Crystal	Symmetry	System	measured	Method	Result
zeta′-Au5Sn	-	-	a = 5.092, c = 14.333 Å (diffraction)	DFT-r2SCAN	lattice constant a 5.146 Å; lattice constant c 14.43 Å
In3B3P5As	P3m1	-	-	DFT-r2SCAN	lattice constant a 3.681 Å; lattice constant c 19.03 Å
CaLa2Ir	R3m	La-site Gd (Gd_La) (site 1 of 2), 1 in 14	-	DFT-PBEsol	lattice constant a 4.149 Å; lattice constant c 28.45 Å; mean distance from the doped site to its 3 nearest neighbours 2.779 Å; change in volume per atom -0.697 %
CrFe8Ge3	C2	far pair	-	DFT-PBEsol	lattice constant a 9.676 Å; lattice constant b 8.804 Å; lattice constant c 6.525 Å; shortest distance between the two Cr atoms 4.129 Å
Rh3NiAl4	P4/mmm	Rh-site Ir (Ir_Rh) (14-fold site), 1 in 12	-	DFT-r2SCAN	lattice constant a 2.970 Å; lattice constant c 11.67 Å; mean distance from the doped site to its 14 nearest neighbours 2.741 Å; change in volume per atom 0.080 %
LaAg5	P6/mmm	Ag-site Mg (Mg_Ag) (6-fold site), 1 in 30	-	DFT-r2SCAN	lattice constant a 5.619 Å; lattice constant c 4.677 Å; mean distance from the doped site to its 6 nearest neighbours 2.848 Å; change in volume per atom 0.353 %
Mg3Cu8In	Cm	Mn substituting for Cu (site 1 of 4), 1 in 24	-	DFT-PBEsol	lattice constant a 8.504 Å; lattice constant b 4.906 Å; lattice constant c 8.560 Å; mean distance from the doped site to its 6 nearest neighbours 2.497 Å; change in volume per atom 0.580 %
Hg2ZnSTe2	Cm	Te-site Se (Se_Te) (site 2 of 4), 1 in 12	-	DFT-r2SCAN	lattice constant a 14.55 Å; lattice constant b 4.347 Å; lattice constant c 12.40 Å; mean distance from the doped site to its 4 nearest neighbours 2.635 Å; change in volume per atom -1.199 %